Computed values

MnHfNb2O8 in P2 was studied in PBE+U, where its formation energy equals -3.15 eV/atom. Within MACE-MPA-0 (machine-learned potential), NaTaO₃ (sodium tantalum oxide) in R3c is found to have a lowest zone-center optical phonon frequency (negative if imaginary) of 69.24 cm-1. Ga3AlN4 in Pm (at 5 GPa) was studied in DFT-PBEsol, where its maximum first-shell bond length around aluminum equals 1.888 Å and its volumetric strain equals -2.428 %. Within DFT-PBE, WSiC₂ in Pm (+1.5% [010] uniaxial strain) is found to have a calculated band-gap energy of 0.00 eV. B₆N₅As in R32 was studied in r2SCAN+rVV10, where its electron band mass equals 0.66 m0. Au₃In₂Sn₃ in Pm ((010) plane strained biaxially by -2.4%) was studied in DFT-PBE, where its maximum first-shell bond length around tin equals 3.324 Å. w-BN in P63mc (+3% uniaxial strain along [11-20], other dimensions held) was studied in DFT-PBEsol, where its lowest zone-center optical phonon frequency (negative if imaginary) equals 464.0 cm-1 and its average electronic part of the relative permittivity equals 4.672. In experiments on unstrained BN (phase not stated), the electronic permittivity is 4.5 (optical dielectric constant). Within rigid-ion Morse (force field), SrTiO₃ (STO) in Amm2 (remark: doubtful) is found to have an average volume per atom of 12.1 Å³/atom. In the lab, SrTiO3 (Pm-3m) shows a volume of 11.91 Å³/atom (diffraction).